DFT results

Within DFT (LDA), cubic zirconium(IV) carbide is found to have an electronic density of states near the Fermi level (within about 0.4 eV) of 0.163 states/eV per atom.
tetragonal Y₂IrCuC [P4/mmm] (lattice parameters set to Y₂IrAuC values) was studied in DFT-HSE06, where its computed Eg equals 0.0 eV.
Within DFT-r2SCAN, monoclinic CaY₃Pt₄Mg₂ [C2] is found to have a cell volume per atom of 22 Å^3/atom.
Within DFT-HSE06, hexagonal titanium(II) oxide [P-6m2] is found to have an electronic density of states near the Fermi level (within about 0.2 eV) of 0.016 states/eV per atom.
monoclinic BaSrCdB₂O₆ [Cm] was studied in HISS, where its CBM effective mass equals 0.47 m_0.
Within DFT-r2SCAN, orthorhombic La₂Pd₂O₃N [Fmmm] (lattice parameters set to La₂Ni₂O₃N values) is found to have a mean NN distance of 2.108 Å and an avg. NN distance at the Pd site (4 neighbors) of 1.955 Å.
Within ωB97X, cubic ordered Ba₀.₇₅Sr₀.₂₅O [Pm-3m] (applied [110]–[001] shear of +4.5%) is found to have a computed Eg of 8.4 eV.
Within rVV10, P2Te5 [C2/m] (remark: without LO-TO splitting) is found to have a highest Γ-point phonon frequency of 266 cm^-1.
Within EAM (force field), Ti4CoAg [P4/mmm] (remark: doubtful: it relaxed to a cell whose proportions differ from the given one's by over 8%) is found to have an elastic constant C44 of 62.41 GPa, a Poisson's ratio (Voigt–Reuss–Hill average) of 0.352, a longitudinal sound velocity vl (polycrystalline) of 5.103 km s⁻¹, a transverse elastic wave velocity in the polycrystal of 2.437 km s⁻¹ and a Debye temperature derived from elastic moduli of 319.7 K.
Within DFT-HSE06, monoclinic ordered Rb₀.₂K₀.₈F [C2/m] (remark: doubtful) is found to have a harmonic average of the effective mass of holes over crystal directions of 3.011 m_0.
Pd2GeO6 [C2/m] was studied in RPA@r2SCAN, where its enthalpy of formation equals -0.8 eV atom⁻¹.
LaYCN2O2 [P3m1] was studied in DFT (LDA), where its shear modulus (VRH average) equals 21.63 GPa, its polycrystalline Young's modulus (Hill) equals 61.36 GPa, its elastic constant C11 equals 180.8 GPa, its elastic constant C12 equals 96.27 GPa and its elastic constant C13 equals 90.33 GPa.
Within DFT-PBEsol, orthorhombic Rb₄PdPtH₄ [Cmmm] is found to have a cell volume per atom of 23 Å^3/atom.
Within DFT-PBEsol, orthorhombic B₃NP₂ [Imm2] (ε_[001] = +2.4%, uniaxial) is found to have a lowest zone-centre optic mode frequency (negative when imaginary) of 286.7 cm^-1, an average lattice thermal conductivity at room temperature of 113.6 W m⁻¹ K⁻¹ and an average lattice thermal conductivity of the isotopically pure crystal at room temperature of 119.4 W m⁻¹ K⁻¹.
Within DFT-PBEsol, monoclinic K₂Na₂SnO₄ [C2/m] is found to have a cell volume per atom of 16 Å^3/atom.
Within DFT-r2SCAN, orthorhombic ordered AlP₀.₂As₀.₂Sb₀.₆ [Imm2] (at 2 GPa) (remark: without LO-TO splitting) is found to have a highest Γ-point phonon frequency of 406 cm^-1.
NaLi2As [Fm-3m] was studied in DFT-r2SCAN, where its harmonic average of the effective mass of holes over crystal directions equals 0.328 m_0.
Within rSCAN, cubic NbMn₄Pb [F-43m] is found to have a net magnetization of 2.2 μB per atom.
tetragonal BaAlGaTe₄ [P-42m] was studied in PBEsol+D3(BJ), where its enthalpy of formation equals -0.8 eV atom⁻¹.
tetragonal ZnNi₂Si₂ [I4/mmm] was studied in DFT (LDA), where its electronic density of states near the Fermi level (within about 0.2 eV) equals 0.442 states/eV per atom.
GaAlB2Sb4 [Amm2] was studied in DFT-r2SCAN (remark: without LO-TO splitting), where its highest Γ-point phonon frequency equals 528 cm^-1.
Within DFT-r2SCAN, tetragonal LuInP₂O₈ [I-4m2] is found to have a B0 of 162 GPa.
Within DFT (LDA), cubic SnPb₃Te₄ [Pm-3m] is found to have a shear modulus (VRH average) of 30.45 GPa, a polycrystalline Young's modulus (Hill) of 75.95 GPa, a highest Γ-point phonon frequency of the simulation cell of 91.22 cm^-1, a mixing energy relative to PbTe and SnTe in the Fm-3m structure of 4.787 meV/atom, a Poisson's ratio (Voigt–Reuss–Hill average) of 0.247 and a longitudinal sound velocity vl (polycrystalline) of 3.332 km s⁻¹.
LaScAu2O6 [P2/m] was studied in DFT-r2SCAN, where its avg. NN distance at the La site (4 neighbors) equals 2.287 Å.
trigonal Pd₂In₃ [P-3m1] (ε_[0001] = +1.2%, uniaxial) was studied in DFT-PBEsol (remark: doubtful), where its strain energy per atom equals 1.030 meV/atom.
Within WC, cubic NiAuIn [F-43m] is found to have an electronic density of states near the Fermi level (within about 0.2 eV) of 0.546 states/eV per atom and a mean carrier speed at the Fermi energy of 7.387 10⁵ m/s.
Within BEEF-vdW, orthorhombic NiAgC₄N₄ [Cmcm] (remark: doubtful: it relaxed to a cell whose proportions differ from the given one's by over 8%) is found to have an enthalpy of formation of 0.5 eV atom⁻¹.
Within DFT (LDA), SnGe3C2 [P3m1] (remark: doubtful: it includes the strain energy of another functional's geometry) is found to have an enthalpy of formation of 0.7 eV atom⁻¹.
Within DFT-r2SCAN, Rb2LiOCl [P4/mmm] is found to have a computed Eg of 2.5 eV.
In the lab, CaAuP (P63/mmc) shows a volume of 20.47 Å³/atom (diffraction). Within HISS, hexagonal CaAuP [P6₃/mmc] is found to have a cell volume per atom of 21 Å^3/atom.
Within AM05, trigonal In₃BN₃P [P3m1] (ε_biax = +2% in the (11-20) plane, all other strains zero) is found to have a strain energy per atom of 11.24 meV/atom and a mean biaxial stress (tension positive) of 6.078 GPa.
L10 AuCu (ε_[100] = +1%, uniaxial) was studied in DFT-PBEsol, where its lowest zone-centre optic mode frequency (negative when imaginary) equals 142.9 cm^-1.